DFT results

Q: What does r²SCAN give for tetragonal cobalt nickel silicide CoNi5Si3 [I-4m2, no. 119] (remark: without LO-TO splitting)?
A: The highest Γ-point phonon frequency is 420 cm^-1.

Q: What does MACE-MPA-0 (machine-learned potential) give for Mo3Ru4Co [Cmm2]?
A: The incompressibility is 248 GPa.

Q: What does r2SCAN+D3(BJ) give for trigonal Ti2W2SSe7 [P3m1, no. 156]?
A: The density of electronic states g(E) within roughly 0.4 eV on either side of the Fermi level is 0.258 states/eV per atom.

Q: What does LDA give for tetragonal intermetallic Ru2Ir9Co [P4/mmm, no. 123] (under biaxial strain of +2.4% in the (001) plane)?
A: The density of electronic states g(E) within roughly 0.4 eV on either side of the Fermi level is 1.075 states/eV per atom and the spin polarisation in the vicinity of the Fermi level is -0.01 %.

Q: What does r²SCAN give for trigonal zinc molybdenum nitride ZnMoN2 [P3m1, no. 156]?
A: The mass per unit volume is 7.816 g/cc, the average nearest-neighbor distance is 2.083 Å, the lattice parameter a is 2.904 Å and the cell length c is 22.03 Å.

Q: What does GGA-PBEsol give for CdHg2Zn2S5 [R3m]?
A: The second-order elastic constant C33 is 122.0 GPa, the second-order elastic constant C44 is 18.08 GPa, the Poisson's ratio (Voigt–Reuss–Hill average) is 0.356, the aggregate compressional wave velocity VP is 3.966 km/s, the polycrystalline shear wave velocity is 1.875 km/s and the θD from the mean sound velocity is 222.0 K.

Task: estimate the r²SCAN result for rhombohedral intermetallic Mg4Rh2PtAu [R-3m, no. 166] (under biaxial strain of -0.5% in the (0001) plane).
Answer: density of electronic states g(E) within roughly 0.2 eV on either side of the Fermi level 0.153 states/eV per atom, elastic strain energy 0.695 meV atom⁻¹ and mean in-plane normal stress in the tension-positive convention -1.393 GPa

Q: What does GGA-PBEsol give for cubic manganese cobalt aluminum oxide MnCoAl4O8 [F-43m, no. 216] (remark: not the ground state)?
A: The net magnetic moment μ is 0.57 μ_B/atom.

Q: What does GGA-PBEsol give for monoclinic Ba4Zn2PNAs2 [Pm, no. 6] (under biaxial strain of -1% in the (001) plane)?
A: The hole effective mass (harmonic mean over directions) is 0.260 m_e, the elastic strain energy is 1.310 meV atom⁻¹ and the mean in-plane normal stress in the tension-positive convention is -0.723 GPa.

Task: estimate the r²SCAN result for orthorhombic Y4GeBiSe2 [Cmmm, no. 65].
Answer: density of electronic states g(E) within roughly 0.4 eV on either side of the Fermi level 0.285 states/eV per atom and energy relative to the ordered P2/m structure -27.92 meV atom⁻¹

Q: What does GGA-PBEsol give for tetragonal intermetallic RhCo2Ir9 [P4/mmm, no. 123]?
A: The formation energy is 0.03 eV/atom.

Q: What does HSE06 give for MAX-phase niobium gallium carbide ([11-20] axis strained uniaxially by +1.6%)?
A: The computed bandgap energy is 0.00 eV.

Q: What does vdW-DF give for tetragonal Ti2PtNiCu2Al2 [P-4m2, no. 115]?
A: The formation energy is -0.60 eV/atom.

Task: estimate the GGA-PBEsol result for cubic La6C2InSb [Fm-3m, no. 225].
Answer: density of electronic states g(E) within roughly 0.2 eV on either side of the Fermi level 0.586 states/eV per atom, polycrystalline shear modulus in the Voigt-Reuss-Hill approximation 40.89 GPa, polycrystalline Young's modulus (Hill) 101.3 GPa, second-order elastic constant C11 132.0 GPa, second-order elastic constant C12 30.99 GPa and second-order elastic constant C44 35.49 GPa

Task: estimate the HSE06 result for Mg2Zn3S2Te3 [R3m].
Answer: computed bandgap energy 1.63 eV

Q: What does optPBE-vdW give for tetragonal intermetallic Ca2Ag5Al2 [P4/mmm, no. 123]?
A: The formation energy is -0.25 eV/atom.

Task: estimate the r2SCAN+D3(BJ)-ATM+SOC result for monoclinic C10H10Cl4N2Pt [C2/m, no. 12] (at 2 gigapascals).
Answer: computed bandgap energy 0.84 eV

Q: What does SevenNet-0 (machine-learned potential) give for orthorhombic copper cadmium hafnium selenide Cu2CdHfSe4 [Ama2, no. 40]?
A: The polycrystalline shear modulus in the Voigt-Reuss-Hill approximation is 11.53 GPa, the polycrystalline Young's modulus (Hill) is 31.48 GPa, the maximum zone-centre vibrational frequency of the computational cell is 228.0 cm^-1, the energy relative to the ordered I-42m structure is 15.04 meV atom⁻¹, the Poisson's ratio (Voigt–Reuss–Hill average) is 0.365 and the aggregate compressional wave velocity VP is 2.982 km/s.

Task: estimate the r²SCAN result for monoclinic RhGeS [P2_1/c, no. 14].
Answer: mass per unit volume 6.980 g/cc, average nearest-neighbor distance 2.357 Å, lattice parameter a 5.933 Å, b 5.961 Å, cell length c 5.987 Å and lattice angle β of the conventional cell 111.1 degrees

Q: What does HSE06 give for monoclinic Ti2Si2O7 [C2/m, no. 12] ([010] axis strained uniaxially by +1.5%) (remark: doubtful: the run may have ended in a false, metastable or unconverged electronic or spin state)?
A: The largest local spin magnetic moment μ_spin is 0.877 Bohr magnetons.

Q: What does TASK give for tetragonal intermetallic CrFe2Ru [I4/mmm, no. 139] (remark: doubtful)?
A: The net magnetic moment μ is 0.72 μ_B/atom.

Task: estimate the r²SCAN result for orthorhombic intermetallic Nb2CoAl3 [Cmmm, no. 65].
Answer: density of electronic states g(E) within roughly 0.2 eV on either side of the Fermi level 0.478 states/eV per atom, spin polarisation in the vicinity of the Fermi level -18.14 % and largest local spin magnetic moment μ_spin 1.708 Bohr magnetons

Q: What does r²SCAN give for orthorhombic titanium niobium silicide Ti3NbSi2 [Fmm2, no. 42]?
A: The mass per unit volume is 5.186 g/cc, the average nearest-neighbor distance is 2.580 Å, the lattice parameter a is 4.973 Å, the b is 8.666 Å, the cell length c is 8.698 Å and the mean bond length between the Nb site and its 15 nearest neighbours is 2.992 Å.

Q: What does PBEsol+DMFT give for orthorhombic lanthanum ferrite [Imma, no. 74] (under biaxial strain of +0.8% in the (001) plane)?
A: The largest paramagnetic-state d-shell local moment at long times is 4.647 Bohr magnetons and the maximum equal-time d-shell moment is 4.678 Bohr magnetons.

Task: estimate the HSE06 result for tetragonal intermetallic Ti4CoCu8Al3 [P4/mmm, no. 123] (remark: doubtful: the cell isn't fully relaxed).
Answer: density of electronic states g(E) within roughly 0.4 eV on either side of the Fermi level 0.406 states/eV per atom, spin polarisation in the vicinity of the Fermi level 6.95 % and largest local spin magnetic moment μ_spin 2.358 Bohr magnetons

Q: What does r²SCAN give for rhombohedral nickel titanate [R3, no. 146] (remark: doubtful: two programs disagree under PBEsol)?
A: The relative energy taking the R32 atomic ordering with 88% unlike-species pairs as zero is 16.07 meV atom⁻¹.

Q: What does optPBE-vdW give for 1T-HfSe2 [P-3m1]?
A: The computed direct gap Eg,dir is 1.469 eV.
In experiments on it, the smallest direct gap is 2.02 eV (1T, reflectivity).

Task: estimate the HSE12s result for rock-salt neptunium monosulfide (remark: doubtful: the cells may be in different spin or electronic states, so their differences needn't come from the stated change).
Answer: density of electronic states g(E) within roughly 0.2 eV on either side of the Fermi level 0.959 states/eV per atom, spin polarisation in the vicinity of the Fermi level 53.90 % and largest local spin magnetic moment μ_spin 3.242 Bohr magnetons
When NpS (Fm-3m) is measured, the ordered moment is 0.9 μB (NaCl type, for Np).

Task: estimate the LMBJ result for CaPtO3 [Cmcm] (remark: doubtful).
Answer: electron effective mass m* 1.42 m_e

Q: What does GGA-PBEsol give for ZrTiVN3 [P3m1] (-3% biaxial strain in the (11-20) plane)?
A: The density of electronic states g(E) within roughly 0.2 eV on either side of the Fermi level is 0.510 states/eV per atom, the elastic strain energy is 33.04 meV atom⁻¹ and the mean in-plane normal stress in the tension-positive convention is -18.19 GPa.

Task: estimate the rev-vdW-DF2 result for rhombohedral LaCdPS [R-3m, no. 166].
Answer: electron effective mass m* 0.17 m_e

Q: What does HSE06 give for ilmenite CdSnO3 [R-3] (-2.4% uniaxial strain along [1-100])?
A: The average volume per atom is 12.9 Å^3/atom.